Simulation summary

crystal; symmetry; method; bulk modulus [GPa]; measured
Ba3Zn2As2P2; C2/m; r2SCAN+rVV10; 49; -
Ba₃CrHf₂O₉; C2/m; r2SCAN+U; 170; -
PtSe₂; R3̄m; r2SCAN+rVV10; 44; -
Y₃Mg₂Sn; P3̄m1; r²SCAN; 53; -
marcasite CrSb₂; -; r²SCAN; 67; CrSb2 (I4/mcm): bulk modulus 77 GPa (synchrotron powder XRD in a diamond anvil cell)
LaIr4Ga6; P-6m2; r²SCAN; 162; -
LaSc₄; I4/m; r²SCAN; 45; -
Ti₄ZnSnN₂; P6̄m2; r²SCAN; 153; -
CuN₄O₁₀; P2₁/m; r2SCAN+rVV10; 26; -
Hf₃Sn₂S₈; C2/m; r²SCAN; 29; -
Ta₂Nb₅Pd; I4/mmm; r²SCAN; 192; -
CrRh₉Pt₂; P4/mmm; r²SCAN; 262; -